Task: estimate the HSE06+D3 result for Sc₂GaAlO₆ [No. 160].
Answer: E_f -3.17 eV atom⁻¹

Q: What does r²SCAN+rVV10 give for Ti₁₇N₁₈ [No. 156]?
A: The E_f is -1.92 eV atom⁻¹.

Task: estimate the r2SCAN result for CaAsOF5 [P1].
Answer: E_f -2.77 eV atom⁻¹

Task: estimate the r2SCAN result for ZrTa₂Tl [No. 63] (NM calculation).
Answer: E_f 0.05 eV atom⁻¹

Task: estimate the r2SCAN result for CuTcO₄ [No. 88].
Answer: E_f -1.23 eV atom⁻¹

Task: estimate the r2SCAN result for Zn₃(BO₃)₂ [No. 2].
Answer: E_f -2.03 eV atom⁻¹

Task: estimate the HSEsol result for YPaO₄ [No. 166].
Answer: E_f -3.90 eV atom⁻¹

Q: What does HSE06 give for AcWN₃ [No. 161]?
A: The E_f is -1.00 eV atom⁻¹.

Q: What does r²SCAN+rVV10 give for Y₂CuSi [No. 160]?
A: The E_f is -0.49 eV atom⁻¹.

Task: estimate the r2SCAN result for CaAg [Cmcm].
Answer: E_f -0.31 eV atom⁻¹
As measured, CaAg (Cmcm) has a formation enthalpy of -56 kJ/mol (by solution calorimetry).

Task: estimate the HSE06 result for InGaO₃ [No. 148].
Answer: E_f -1.75 eV atom⁻¹

Q: What does r²SCAN+rVV10 give for AgMg₂GaTe₄ [No. 121]?
A: The E_f is -0.65 eV atom⁻¹.

Q: What does r2SCAN give for ThHf₂N₄ [No. 62]?
A: The E_f is -1.89 eV atom⁻¹.

Task: estimate the r2SCAN result for Ca₁₄Ti₁₃H₂O₃₉ [No. 6].
Answer: E_f -3.30 eV atom⁻¹

Q: What does r²SCANh give for AgBi₈Sc₇(BO₃)₁₆ [No. 2]?
A: The E_f is -2.51 eV atom⁻¹.

Q: What does r²SCAN+D4 give for Ga₂SbSe₂ [No. 166]?
A: The E_f is -0.50 eV atom⁻¹.